Calculated properties

compound & space group & case & theory & remark & result & measured \\
\hline
Na2Cu2SSe & Amm2 & - & DFT (r2SCAN) & - & mass density 3.443 g cm⁻³; average nearest-neighbour interatomic distance 2.407 angstrom; unit cell dimension a 4.746 angstrom; cell parameter along the b axis 4.215 angstrom; c-axis lattice parameter 13.70 angstrom; avg. NN distance at the Na site (9 neighbors) 3.164 angstrom & - \\
NiAu4 & I4/m & - & MACE-MPA-0 (machine-learned potential) & - & average volume per atom 16.6 Å³/atom & - \\
InGa3Al3P7 & R3m & - & GFN1-xTB (tight binding) & - & average volume per atom 22.4 Å³/atom & - \\
HfMoCN & P-6 & - & MACE-MPA-0 (machine-learned potential) & - & B0 210 GPa & - \\
Cd3Be2SeTe4 & I-4m2 & - & CAM-B3LYP & - & computed E_gap 4.30 eV & - \\
PbMgSnHgTe4 & P2/m & - & DFT (LDA) & - & density of states within about 0.4 eV of the Fermi energy 0.305 states/eV per atom & - \\
L12 TiAl3 & - & uniaxial [110] strain of +0.5% & hybrid DFT (HSE06) & - & density of states within about 0.2 eV of the Fermi energy 0.493 states/eV per atom; average Fermi velocity 5.839 10⁵ m/s; strain-induced change in total energy 0.213 meV/atom; σ (uniaxial, tension positive) 0.914 GPa & - \\
Ti3C2Sn MAX phase & - & - & DFT (LDA) & - & computed E_gap 0.00 eV & - \\
BaMo2O4 & Imma & - & rSCAN & - & magnetic moment per atom 0.00 Bohr magnetons per atom & - \\
K3Sc3Te5Se & Cm & - & DFT-PBEsol & doubtful & average electron effective mass 0.61 m0 & - \\
Sr3Ga2SnSi & Imm2 & - & DFT (r2SCAN) & without LO-TO splitting & highest optical phonon frequency at Γ 267 cm^-1 & - \\
SrIn5 & F-43m & - & DFT (LDA) & - & B0 43 GPa & - \\
Ta4SiC2As & P-6m2 & - & DFT-PBEsol & - & average volume per atom 13.7 Å³/atom & - \\
Pd2PtAl3 & P4/mmm & - & DFT (r2SCAN) & - & formation energy from the elements -0.93 eV per atom & - \\
AgAsSe2 & R3m & - & DFT (r2SCAN) & - & average volume per atom 21.7 Å³/atom & AgAsSe2 (R-3m): volume = 22.54 Å³/atom (diffraction) \\
Mn4Co3Ni & P4/mmm & - & DFT (r2SCAN) & - & density of states within about 0.2 eV of the Fermi energy 0.625 states/eV per atom; spin polarization near EF 83.70 %; largest atomic spin magnetic moment 3.471 Bohr magnetons & - \\